We ran AM05 on Au1 Ba1 Mg1 Si2 (space group I-4m2) and found that its mean density of states in a window of roughly ±0.2 eV centred on EF is 0.283 states/eV per atom.

When Ba2 Mn1 Mo1 O6 (cubic rock-salt-ordered double perovskite, Fm-3m) at ambient pressure is measured, the ordered moment is 4.04 μB (powder, for Mn, neutron diffraction). We ran DFT (PBEsol) on Ba2 Mn1 Mo1 O6 (space group Fm-3m) (under 10 GPa) (remark: doubtful) and found that its mean density of states in a window of roughly ±0.2 eV centred on EF is 0.289 states/eV per atom, its spin polarisation in the vicinity of the Fermi level is -60.31 % and its highest spin magnetic moment among all atomic sites is 1.740 μ_B.

We ran r2SCAN meta-GGA on Al1 V3 (space group Pm-3n) ((001)-plane biaxial strain: +0.5%) and found that its mean density of states in a window of roughly ±0.2 eV centred on EF is 1.684 states/eV per atom and its avg. in-plane stress (+ = tension) is -1.266 GPa.

When Sb6 Sn1 Te10 (space group R-3m) is calculated with r²SCAN+D3(BJ), the effective mass of electrons is 0.16 mₑ.

In the lab, unstrained TeO2 (P212121) shows a volume of 15.23 Å³/atom (diffraction). We ran r2SCAN meta-GGA on γ-tellurium dioxide (uniaxially strained by -2% along [001]) and found that its volume is 15.5 Å^3/atom.

When PdAu2AgIn2 (space group R3m) is calculated with PET-OMat-S (machine-learned potential), the elastic modulus C11 is 73.53 GPa, the elastic modulus C12 is 78.32 GPa, the elastic modulus C13 is 74.92 GPa, the elastic modulus C33 is 95.88 GPa and the elastic modulus C44 is 23.15 GPa.

We ran r2SCAN meta-GGA on Cu3 Ni1 V12 (space group I4/mmm) (at the lattice parameters of Ti12Cu3Ni) and found that its mean nearest-neighbour (NN) spacing is 2.694 Å and its mean bond length between the V site and its 12 nearest neighbours is 2.787 Å.

When Al5 In1 N5 Sb1 (space group P3m1) is calculated with HSE06 hybrid DFT, the theoretical bandgap energy is 0.00 eV.